Calculated properties

With r2SCAN meta-GGA, we obtain for KAgF6 [R-3m, no. 166] a calculated band gap E_g of 1.9 eV.
Calculations on Cs2MgPdF6 [I4/mmm, no. 139] with HSE06 hybrid DFT yield a calculated band gap E_g of 3.9 eV.
With HSE06 hybrid DFT, we obtain for LiBeP [F-43m, no. 216] a calculated band gap E_g of 1.8 eV.
Calculations on TiTa3SiB [Aem2, no. 39] with r2SCAN meta-GGA yield a calculated band gap E_g of 0.0 eV.
With HSE06 hybrid DFT, we obtain for Al2ZrTe6 [Pm, no. 6] a calculated band gap E_g of 0.0 eV.
With HSE06 hybrid DFT, we obtain for KHgBO3 [P21/m, no. 11] a calculated band gap E_g of 3.3 eV.
With r2SCAN meta-GGA, we obtain for sodium orthophosphate [P-43n, no. 218] a calculated band gap E_g of 4.6 eV.
Calculations on Sr2LuVO6 [Cmc21, no. 36] with r2SCAN meta-GGA yield a calculated band gap E_g of 2.5 eV.
Calculations on CsLiCdTe2 [I-4m2, no. 119] with HSE06 hybrid DFT yield a calculated band gap E_g of 2.4 eV.
With HSE06 hybrid DFT, we obtain for matlockite-type SrBrF [P4/nmm] a calculated band gap E_g of 6.5 eV.
With r2SCAN meta-GGA, we obtain for Mg4TlPb [P4/mmm] a calculated band gap E_g of 0.0 eV.
Calculations on GeSi2O6 [C2, no. 5] with HSE06 hybrid DFT yield a calculated band gap E_g of 6.8 eV.
Calculations on TlAgTe [Pnma, no. 62] with HSE06 hybrid DFT yield a calculated band gap E_g of 1.1 eV.
With r2SCAN meta-GGA, we obtain for LaTiTaO6 [Cc, no. 9] a calculated band gap E_g of 4.0 eV.
Calculations on HfPtGa [P63/mmc] (no spin) with r2SCAN meta-GGA yield a calculated band gap E_g of 0.0 eV.
With DFT (PBE), we obtain for TlCaI3 [R3c, no. 161] a calculated band gap E_g of 3.7 eV.
With HSE06 hybrid DFT, we obtain for Th2HfTe6 [P-31m, no. 162] a calculated band gap E_g of 1.2 eV.
Calculations on KLaO2 [R-3m, no. 166] with HSE06 hybrid DFT yield a calculated band gap E_g of 5.2 eV.
Calculations on NaV2O5 [Pmmn] with HSE06 hybrid DFT yield a calculated band gap E_g of 1.2 eV. Measurements on it find an optical gap of 0.9 eV (single crystal, 300 K, ellipsometry).
With r2SCAN meta-GGA, we obtain for LiBiHf2O6 [Pmc21, no. 26] a calculated band gap E_g of 4.0 eV.
Calculations on NaLuO2 [I41/amd, no. 141] with HSE06 hybrid DFT yield a calculated band gap E_g of 5.8 eV.
Calculations on TaCoGe [F-43m, no. 216] with r2SCAN meta-GGA yield a calculated band gap E_g of 1.4 eV.
Calculations on lithium hexafluoroaurate [R-3, no. 148] (start: r²SCAN) with GW (G0W0 from r²SCAN) yield a calculated band gap E_g of 6.0 eV.
Calculations on Li6TeO6 [R-3] with HSE06 hybrid DFT yield a calculated band gap E_g of 5.0 eV.